First-principles data

- YAl4BN6 (space group P3m1): GGA-PBE theoretical bandgap energy 2.7 eV
- Sb2Se2Te (space group R-3m), +3% biaxial strain in the (0001) plane: PBE+D3(BJ) lattice constant a 4.232 Å, lattice constant c 27.62 Å, ρ 6.151 g/cm^3, mean nearest-neighbor separation 2.908 Å, minimum first-shell distance around Te 3.157 Å, longest Te–neighbour distance in the first coordination sphere 3.157 Å; vs experimental value: unstrained Sb2Se2Te (tetradymite type, R-3m): a = 4.115 Å
- monoclinic NaLi$_{5}$Mn$_{3}$F$_{18}$ (sodium lithium manganese fluoride) (space group No. 5): r²SCAN largest on-site spin moment 2.820 μB
- rhombohedral Co$_{3}$NiSi$_{4}$ (cobalt nickel silicide) (space group No. 146), (0001) in-plane biaxial strain of +1.5%: PET-OMat-S (machine-learned potential) energy relative to the unstrained structure 5.632 meV per atom, mean in-plane stress σ$_{∥}$ (positive = tensile) 5.508 GPa
- orthorhombic SnGe$_{5}$ (tin germanide) (space group No. 44): rev-vdW-DF2 average volume per atom 26 Å³/atom
- 3R-WS2 (space group R3m): LDA bulk modulus 68 GPa; vs experimental value: WS2 (P63/mmc): bulk modulus 61 GPa
- orthorhombic SrZrO$_{3}$ (strontium zirconium oxide) (space group No. 38): CHGNet 0.3.0 (machine-learned potential) average volume per atom 15 Å³/atom; vs experimental value: SrZrO3 (Pnma): volume 13.79 Å³/atom (diffraction)
- monoclinic VSn$_{3}$S$_{8}$ (vanadium tin sulfide) (space group No. 10): LDA magnetization M 0.1 μB/atom
- MoTe2, sheet, +1% biaxial strain in its plane: rev-vdW-DF2 lowest optical phonon frequency at Γ (imaginary shown as negative) 114.5 cm⁻¹
- tetragonal Mg$_{2}$SSe (space group No. 115): LDA theoretical bandgap energy 2.8 eV
- orthorhombic AuFeSe$_{2}$ (gold iron selenide) (space group No. 38): SevenNet-0 (machine-learned potential) lowest optical phonon frequency at Γ (imaginary shown as negative) -67.28 cm⁻¹
- trigonal InAl$_{5}$P$_{6}$ (indium aluminum phosphide) (space group No. 156): GGA-PBEsol (remark: without LO-TO splitting) ω$_{max}$(Γ) 471 cm⁻¹
- 4H-ZnS, (0001) in-plane biaxial strain of -1.5%: PET-OMat-S (machine-learned potential) lowest optical phonon frequency at Γ (imaginary shown as negative) 55.91 cm⁻¹
- 1T-TiSSe (space group P3m1): GGA-PBEsol density of electronic states g(E) within roughly 0.2 eV on either side of the Fermi level 0.239 states/eV per atom, mean magnitude of the group velocity on the Fermi surface 3.580 10⁵ m/s
- tetragonal Pb$_{2}$SrCl$_{6}$ (lead strontium chloride) (space group No. 139): LDA average volume per atom 29 Å³/atom
- cubic Ni$_{3}$CdN (nickel cadmium nitride) (space group No. 221): GGA-PBE average volume per atom 12 Å³/atom; vs experimental value: volume 11.40 Å³/atom (diffraction)
- anti-CdI2-type Ta$_{2}$C, under 15 GPa pressure: LDA density of electronic states g(E) within roughly 0.2 eV on either side of the Fermi level 0.238 states/eV per atom
- NbTiMoN3 (space group Amm2), +1.6% biaxial strain in the (001) plane: r²SCAN average volume per atom 10 Å³/atom
- 4H-SiC, initialized in form 2 of P63mc: GGA-PBEsol ρ 3.221 g/cm^3, mean nearest-neighbor separation 1.885 Å, lattice constant a 3.078 Å, lattice constant c 10.08 Å, minimum Si–neighbor distance d$_{min}$ 1.883 Å; vs experimental value: density 3.21 g/cm³ (4-layer polytype, ceramic, sintered, mixed 4H/6H, powder with 0.6 wt% O), a = 3.073, c = 10.053 Å (4H, 300 K, X-ray diffraction)
- Zr2SnPtS8 (space group C2/m), C2/m order with 33% unlike pairs: PET-OMat-S (machine-learned potential) average volume per atom 23 Å³/atom
- orthorhombic WMo$_{5}$C$_{6}$ (tungsten molybdenum carbide) (space group No. 38), uniaxial strain ε = -1% along [001]: TPSS density of electronic states g(E) within roughly 0.4 eV on either side of the Fermi level 0.210 states/eV per atom, energy relative to the unstrained structure 1.820 meV per atom, axial stress under uniaxial loading (tensile positive) -5.582 GPa
- In4BAs2Sb3 (space group Cm): PET-OMat-S+D3(BJ) (machine-learned potential) elastic Debye temperature θ$_{D}$ 227.9 K
- tetragonal Ba$_{2}$ZrTiO$_{6}$ (barium zirconium titanium oxide) (space group No. 123), uniaxial strain ε = -1.6% along [110]: r²SCAN energy relative to the unstrained structure 3.189 meV per atom, axial stress under uniaxial loading (tensile positive) -4.366 GPa
- GeSb$_{2}$STe$_{3}$, 2D form, in-plane uniaxial ε = -1.5%, ⊥ shortest lattice translation: GGA-PBE (remark: doubtful) electron affinity 4.4 eV